Computed values

| Compound | Symmetry | Case | Functional | Atomic volume [A^3/atom] | experiment |
|---|---|---|---|---|---|
| hexagonal Rb2W3O9(SeO3) | P6_3 | - | DFT-r2SCAN | 15.5 | - |
| monoclinic Ca2Hg2ZrTi3O12 | P2_1/c | - | DFT-r2SCAN | 11.7 | - |
| CoNiGa8 | P4/mmm | - | DFT-r2SCAN | 16.8 | - |
| tetragonal Ir3Si | I4/mcm | - | DFT-r2SCAN | 13.7 | - |
| monoclinic CoNiSi | C2/m | spin-paired calculation | DFT-r2SCAN | 10.4 | - |
| hexagonal Y2BiTe | P6_3/mmc | - | r2SCAN+rVV10 | 30.4 | - |
| tetragonal La2ThO4Te | P4/mmm | - | r2SCAN+rVV10 | 19.1 | - |
| orthorhombic HgAlSbTe | Pmm2 | - | DFT-r2SCAN | 32.4 | - |
| tetragonal KCaWReO8 | I-4 | - | DFT-r2SCAN | 14.6 | - |
| BeSiS3 | P42/mnm | - | r2SCAN+rVV10 | 18.6 | - |
| orthorhombic HoRuGe | Pnma | - | DFT-r2SCAN | 18.3 | - |
| alpha-magnesium hydride | P4_2/mnm | - | DFT-r2SCAN | 10.0 | volume = 10.27 Å³/atom (diffraction) |